- Ga2Ge2Te5 (space group P-3m1): rev-vdW-DF2 density 6.269 g/cm^3, mean nearest-neighbour distance 2.841 Å, length of lattice vector a 4.122 Å, cell parameter along the c axis 16.61 Å, Ga-site bond length averaged over the 6 nearest neighbours 2.919 Å
- Ni2Ag3Cu11 (space group P3m1): DFT (LDA) density 9.912 g/cm^3, mean nearest-neighbour distance 2.495 Å, length of lattice vector a 2.586 Å, cell parameter along the c axis 32.97 Å, Ni-site bond length averaged over the 12 nearest neighbours 2.566 Å
- Ge2SbInO5 (space group P3m1): rev-vdW-DF2 density 5.370 g/cm^3, mean nearest-neighbour distance 2.092 Å, length of lattice vector a 3.384 Å, cell parameter along the c axis 14.40 Å, In-site bond length averaged over the 3 nearest neighbours 2.428 Å
- Ga2AlNAs2 (space group I-4m2): DFT (PBE) density 4.779 g/cm^3, mean nearest-neighbour distance 2.275 Å, length of lattice vector a 3.790 Å, cell parameter along the c axis 15.98 Å, N-site bond length averaged over the 4 nearest neighbours 2.131 Å
- HgCd3Zn3Se7 (space group R3m): DFT (PBEsol) density 5.959 g/cm^3, mean nearest-neighbour distance 2.508 Å, length of lattice vector a 4.157 Å, cell parameter along the c axis 71.89 Å, Hg-site bond length averaged over the 4 nearest neighbours 2.616 Å
- willemite-II trisilicon tetranitride, under uniaxial strain of -1.5% in the [001] direction: DFT (PBE) density 3.427 g/cm^3, mean nearest-neighbour distance 1.753 Å, smallest first-neighbour distance of nitrogen 1.752 Å, maximum first-shell bond length around nitrogen 1.756 Å, ⟨ε⊥⟩ 0.507 %; vs experiment: unstrained Si3N4 (hexagonal): density 3.2 g/cm³ (293 K)
- PtS2 (space group Pa-3): PBE+D3(BJ) density 8.681 g/cm^3, mean nearest-neighbour distance 2.396 Å, length of lattice vector a 5.832 Å, minimum distance from Pt to any other atom 2.396 Å; vs experiment: PtS2 (hexagonal, P-3m1): density 7.66 g/cm³ (powder)
- Al4PNS3 (space group P-6m2): DFT (PBE) density 2.677 g/cm^3, mean nearest-neighbour distance 2.335 Å, length of lattice vector a 7.477 Å, cell parameter along the c axis 3.192 Å, N-site bond length averaged over the 6 nearest neighbours 2.341 Å
- SiMoN2 (space group P3m1): DFT (PBE) density 5.980 g/cm^3, mean nearest-neighbour distance 1.825 Å, length of lattice vector a 2.894 Å, cell parameter along the c axis 5.820 Å, Si-site bond length averaged over the 4 nearest neighbours 1.757 Å
- SiGe7 (space group P3m1): DFT (PBE) density 4.767 g/cm^3, mean nearest-neighbour distance 2.462 Å, length of lattice vector a 4.036 Å, cell parameter along the c axis 13.25 Å, Si-site bond length averaged over the 4 nearest neighbours 2.448 Å
- hexagonal chromium(II) telluride: DFT (PBE) (remark: not the ground state) density 6.768 g/cm^3, mean nearest-neighbour distance 2.810 Å, length of lattice vector a 4.109 Å, cell parameter along the c axis 6.026 Å, Cr-site bond length averaged over the 8 nearest neighbours 2.861 Å; vs experiment: a = 3.98, c = 6.21 Å (NiAs type (B8))
- Mg2ZnCu3 (space group R-3m): DFT (LDA) density 6.145 g/cm^3, mean nearest-neighbour distance 2.565 Å, length of lattice vector a 4.919 Å, cell parameter along the c axis 11.79 Å, Zn-site bond length averaged over the 6 nearest neighbours 2.424 Å
- HfNi5 (space group F-43m), under uniaxial strain of -1.5% in the [110] direction: DFT (PBE) density 10.60 g/cm^3, mean nearest-neighbour distance 2.465 Å, smallest first-neighbour distance of nickel 2.309 Å, maximum first-shell bond length around nickel 2.902 Å, ⟨ε⊥⟩ 0.447 %
- CuAu-ordered InGaSb2 (space group P-4m2): DFT (PBE) density 5.353 g/cm^3, mean nearest-neighbour distance 2.753 Å, length of lattice vector a 4.539 Å, cell parameter along the c axis 6.443 Å, Sb-site bond length averaged over the 4 nearest neighbours 2.785 Å
- SiSn (space group P3m1): DFT (PBE) density 4.374 g/cm^3, mean nearest-neighbour distance 2.538 Å, length of lattice vector a 4.290 Å, cell parameter along the c axis 10.49 Å, Sn-site bond length averaged over the 4 nearest neighbours 2.668 Å
- nickel monoaluminide (NiAl) (space group P-6m2): DFT (PBE) density 5.642 g/cm^3, mean nearest-neighbour distance 2.486 Å, length of lattice vector a 2.764 Å, cell parameter along the c axis 3.812 Å, Al-site bond length averaged over the 12 nearest neighbours 2.625 Å; vs experiment: NiAl (B2, Pm-3m): density 5.9 g/cm³
- LiLa4AuO8 (space group Cmmm): DFT (LDA) density 7.955 g/cm^3, mean nearest-neighbour distance 2.085 Å, length of lattice vector a 5.307 Å, unit cell dimension b 13.15 Å, cell parameter along the c axis 5.308 Å, Au-site bond length averaged over the 4 nearest neighbours 1.934 Å; vs experiment: a = 5.762, b = 12.466, c = 5.768 Å (diffraction, on the paper's own axes)
- ZnTiBr6 (space group R-3): DFT (PBEsol) density 4.863 g/cm^3, mean nearest-neighbour distance 2.512 Å, length of lattice vector a 6.370 Å, cell parameter along the c axis 17.27 Å, Br-site bond length averaged over the 2 nearest neighbours 2.549 Å
- Na9Si4 (space group Cmcm): DFT (r2SCAN) density 1.736 g/cm^3, mean nearest-neighbour distance 2.841 Å, length of lattice vector a 5.117 Å, unit cell dimension b 8.862 Å, cell parameter along the c axis 26.94 Å, average distance from the Si site to the atoms in its nearest-neighbour shell 2.956 Å
- SnCdZnO3 (space group Imm2): DFT (PBE) density 5.901 g/cm^3, mean nearest-neighbour distance 2.149 Å, length of lattice vector a 3.562 Å, unit cell dimension b 3.613 Å, cell parameter along the c axis 15.06 Å, Sn-site bond length averaged over the 4 nearest neighbours 2.290 Å
- SrPbO3 (space group Pm-3m): DFT (PBEsol) density 7.562 g/cm^3, mean nearest-neighbour distance 2.286 Å, length of lattice vector a 4.222 Å, Pb-site bond length averaged over the 6 nearest neighbours 2.111 Å; vs experiment: SrPbO3 (orthorhombic distorted perovskite, Pnma): density 7.79 g/cm³
- TaPtTe4 (space group C2/m): PBE+D3(BJ) density 9.400 g/cm^3, mean nearest-neighbour distance 2.736 Å, length of lattice vector a 13.51 Å, unit cell dimension b 3.828 Å, cell parameter along the c axis 6.942 Å, lattice angle β of the conventional cell 119.3 deg
- ZnSb4 (space group P2_1/c): DFT (PBE) density 5.903 g/cm^3, mean nearest-neighbour distance 2.773 Å, length of lattice vector a 6.047 Å, unit cell dimension b 5.923 Å, cell parameter along the c axis 8.679 Å, lattice angle β of the conventional cell 90.86 deg
- CuMnVF6 (space group P42nm): DFT (r2SCAN) density 4.209 g/cm^3, mean nearest-neighbour distance 1.999 Å, length of lattice vector a 4.791 Å, cell parameter along the c axis 9.743 Å, Cu-site bond length averaged over the 6 nearest neighbours 2.172 Å